Simulation summary

r²SCAN gives BeAg2GeSe4 (space group I-42m) a density of 5.523 g/cm³, a mean distance to the nearest neighbour of 2.382 Å, a lattice constant a of 5.380 Å, a lattice constant c of 12.74 Å and a mean distance from Ag to its 4 nearest neighbours of 2.640 Å.
HSE06 gives MgTi2W (space group P4/mmm) a volume of 17.7 Å³/atom.
SCAN+rVV10 predicts that Ba4TeSeH4 (space group Cmmm) (remark: doubtful) has a hole mass (harmonic mean over directions) of 4.214 m_e.
PBEsol predicts that chalcopyrite silver gallium sulfide (space group I-42d) has a shear modulus (Hill average) of 21.94 GPa, a Young's modulus (Hill average) of 59.79 GPa, an elastic constant C11 of 94.10 GPa, an elastic constant C12 of 65.01 GPa, an elastic constant C13 of 62.58 GPa and an elastic constant C33 of 85.51 GPa. Measurements on it find a shear modulus of 19 GPa, a Young's modulus of 52 GPa, a C11 of 87.9 GPa (chalcopyrite, Brillouin scattering), a C12 of 58.4 GPa (tetragonal, single crystal, 298 K), a C13 of 59.6 GPa (average of published measurements) and a C33 of 75.8 GPa (tetragonal, single crystal, 298 K).
HSE06 gives AuVS2 (space group R-3m) a lowest optical phonon at the zone centre (negative if imaginary) of 90.07 cm⁻¹.
PBEsol gives lead telluride (PbTe) (space group P6_3/mmc) (+2.4% (11-20) biaxial strain) (remark: without LO-TO splitting) a highest zone-center phonon of 104 cm-1. In experiments on unstrained PbTe (rocksalt, Fm-3m), the highest zone-centre phonon is 25.81 cm⁻¹ (single crystal, 100 K, inelastic neutron scattering).
r²SCAN predicts that indium phosphide (InP) (space group P4_2/mnm) (remark: without LO-TO splitting) has a highest zone-center phonon of 348 cm-1. Measurements on InP (zincblende, F-43m) find a highest zone-centre phonon of 308.2 cm⁻¹ (4.2 K, quoted from earlier work).
PBEsol+D3(BJ) predicts that KLaCs2I6 (space group R3) (remark: doubtful: it includes the strain energy of another functional's geometry) has a formation energy of -1.85 eV/atom.
rVV10 gives palladium silicide (Pd2Si) (space group Immm) a formation energy of -0.41 eV/atom. When Pd2Si (P-62m) is measured, the formation enthalpy is -240 kJ/mol (298 K).
HSE06 predicts that WMoGeSi3 (space group Amm2) has a formation energy of -0.35 eV/atom.
r²SCAN predicts that Sc2HfVO (space group P4/mmm) (remark: not the ground state) has a magnetic moment of 0.38 μB/atom.
PET-OMat-S+D3(BJ) (machine-learned potential) gives SrMg5N2Sb2 (space group I4/mmm) (remark: doubtful: the cell and its end members may not have kept one structure) an energy of mixing from Sr3NSb and Mg3NSb in the Pm-3m structure of 67.31 meV/atom.